Simulation summary

| Crystal | Symmetry | Case | expt. | Theory | Remark | Result |
|---|---|---|---|---|---|---|
| 1T-HfSe2 | P-3m1 | - | band gap = 1.1 eV | DFT-HSE06 | - | calculated bandgap 1.0 eV |
| body-centered cubic Ta | - | - | shear modulus = 69.2 GPa (bcc), Young's modulus = 190 GPa (bcc, 293 K), C11 = 260.9 GPa (single crystal, 300 K, adiabatic), C12 = 154.5 GPa (bcc, 298 K), C44 = 82.5 GPa (bcc, 298 K) | EAM (force field) | - | shear modulus (VRH average) 68.18 GPa; Young's modulus E in the Hill approximation 182.9 GPa; second-order elastic constant C11 261.0 GPa; second-order elastic constant C12 158.1 GPa; second-order elastic constant C44 82.34 GPa |
| WMoN2 | P-3m1 | under biaxial strain of +1% in the (0001) plane | - | PET-OMat-S (machine-learned potential) | - | total energy per atom referenced to zero strain 4.145 meV atom⁻¹; avg. in-plane stress (+ = tension) 6.420 GPa |
| FePt2Co | P4/mmm | - | - | DFT (LDA) | - | N(E) within ~0.2 eV of E_F 0.816 states/eV per atom; average v_F 3.757 10⁵ m/s; spin polarisation in the vicinity of the Fermi level -44.06 %; largest on-site spin moment 2.963 μB |
| beta-CrPO4 | - | under biaxial strain of +3% in the (001) plane | CrPO4 (Cmcm): ordered moment = 2.55 μB (for Cr, give or take 0.1, at 5 K, by neutron diffraction, on a powder) | DFT-PBEsol | not the ground state | directionally averaged hole effective mass (harmonic mean) 2.081 m_0; largest on-site spin moment 2.800 μB; total energy per atom referenced to zero strain 15.96 meV atom⁻¹; avg. in-plane stress (+ = tension) 8.552 GPa |
| fluorite-type GeO2 | - | - | - | DFT-r2SCAN | - | total DOS at the Fermi energy 0.010 states/eV per atom |
| HfMo2N3 | C2/m | C2/m atomic arrangement with 50% mixed pairs | - | SCAN | doubtful: it includes the strain energy of another functional's geometry | formation energy per atom -0.9 eV atom⁻¹ |
| VFeSb | F-43m | - | - | DFT-PBE | - | calculated bandgap 0.3 eV |
| ZnAl | R-3m | under biaxial strain of +3% in the (0001) plane | - | LAK | - | volume per atom 16 Å³/atom |
| orthorhombic Mo2C | - | +1.5% strain applied along the [100] axis | - | DFT-PBE | - | longest Mo bond length in the first coordination shell 2.126 Å; mean transverse strain ε_trans -0.497 % |
| HfTiS6 | - | nanosheet, strained +1% along both in-plane axes | - | DFT-HSE06 | - | calculated E_g (direct) 1.540 eV |
| Li8HfO6 | R-3 | under an applied pressure of 2.5 GPa | - | DFT-r2SCAN | - | calculated bandgap 6.2 eV |
| La2LuTaO7 | Cmmm | - | - | MACE-MPA-0 (machine-learned potential) | - | lowest Γ-point phonon frequency excluding acoustic modes (imaginary reported as negative) -122.4 cm^-1 |
| LiFeNbO4 | Imma | - | - | DFT-r2SCAN | doubtful: it includes the strain energy of another functional's geometry | formation energy per atom -2.2 eV atom⁻¹ |
| SnS2 | I-42d | - | SnS2 (CdI2 type (C6), P-3m1): smallest direct gap = 2.88 eV (direct transition, optical absorption) | PBE+D3(BJ) | - | calculated E_g (direct) 1.601 eV |
| EuSrNb2O7 | Cmc21 | - | - | PBE+U | - | magnetic moment per atom 0.6 Bohr magnetons per atom |
| Se | P3_121 | - | highest zone-centre phonon = 237 cm⁻¹ (trigonal, A1 mode, Raman scattering) | DFT (LDA) | without LO-TO splitting | maximum zone-center phonon frequency (no LO-TO splitting) 198 cm^-1 |
| CoCu | R-3m | - | - | DFT-PBE | - | N(E) within ~0.4 eV of E_F 0.955 states/eV per atom; spin polarisation in the vicinity of the Fermi level -64.23 %; largest on-site spin moment 1.596 μB |
| La2ScAl3O9 | Cmmm | - | - | SevenNet-0 (machine-learned potential) | - | volume per atom 11 Å³/atom |
| GaSb | - | - | bulk modulus = 56.35 GPa (zincblende, single crystal, 300 K) | PBE+D3(BJ) | - | bulk elastic modulus 51 GPa |
| tetragonal BaSnF4 | - | +2% strain applied along the [110] axis | - | HSE06@PBE | - | calculated bandgap 4.3 eV |
| Co3S4 | Fd-3m | +1.5% uniaxial strain along [001] | - | MACE-MPA-0 (machine-learned potential) | - | total energy per atom referenced to zero strain 1.572 meV atom⁻¹; stress along the uniaxial loading direction (positive for tension) 2.352 GPa |
| Nb2WMoS8 | Pmm2 | +3% uniaxial strain along [100] | - | PBE+D3(BJ) | - | volume per atom 18 Å³/atom |
| HfMoO5 | Pm | under biaxial strain of +1.5% in the (001) plane | - | DFT-PBEsol | - | volume per atom 14 Å³/atom |